In3Ga2As5 (Cm), (11-20) surface, 4.2 Å film / r2SCAN / computed smallest direct gap 2.061 eV
HfTiO4 (P21), (001) surface, 5.1 Å film / SevenNet-0 (machine-learned potential) / surface energy 2.0 J/m²
Cr3Si-type PtNb3 / LDA / volume 16 Å³ per atom [observed: volume 17.13 Å³/atom (diffraction)]
monoclinic Cd5SeTe4 (Cm) / PBE / volume 35 Å³ per atom
tetragonal ZrSrO3 (I4/mcm) / MACE-MPA-0 (machine-learned potential) / volume 14 Å³ per atom [observed: ZrSrO3 (Pnma): volume 13.79 Å³/atom (diffraction)]
rhombohedral In4NP2As (R3m), (11-20) slab, 8.1 Å film / PBEsol / ionization potential 5.2 eV
orthorhombic Hf3ZrO8 (Pmmm), point defect Zr_{Hf}^{×} (site 3 of 3), 24-atom cell, from the pure elements / SCAN (remark: doubtful: it includes the strain energy of another functional's geometry) / formation energy 0.3 eV
orthorhombic VWO4 (Cmmm), (100) slab, 6.6 Å film / PBE / mean distance to the nearest neighbour 1.872 Å / distance between the film's outermost nuclei 6.268 Å / shortest distance between two atoms 1.762 Å
Nb2Cr2CN (P4mm) / PBE (remark: doubtful: it includes the strain energy of another functional's geometry) / formation energy -0.6 eV per atom
Ga2AlSb3 (C2221), (110) surface, 5.8 Å film / PBEsol / ionization potential 4.5 eV
cubic CoTi (Pm-3m), (110) slab, 12.5 Å film / optB88-vdW / work function 4.5 eV
monoclinic SnTi2TaSe8 (P2/m), point defect V_{Se}^{×} (site 3 of 4), 24-atom cell, from the pure elements / optB88-vdW (remark: doubtful: it includes the strain energy of another functional's geometry) / formation energy 2.9 eV
MgZnSSe (P3m1), (11-20) surface, 6.0 Å film / HSE06@PBE / electron affinity 3.1 eV
rhombohedral Sn2Rb2O3 (R-3m) / r2SCAN / formation energy -1.6 eV per atom
Li3Bi (P63/mmc) / PBEsol / lattice constant a 4.743 Å / lattice constant c 8.427 Å
orthorhombic Al2CuIr (Pmmm), point defect Si_{Al}, under -3% of biaxial strain in the (100) plane, 25% Si / PBE / lattice constant a 2.907 Å / lattice constant b 3.204 Å / lattice constant c 5.851 Å / mean distance from the doped site to its 14 nearest neighbours 2.774 Å / change in volume per atom 1.431 %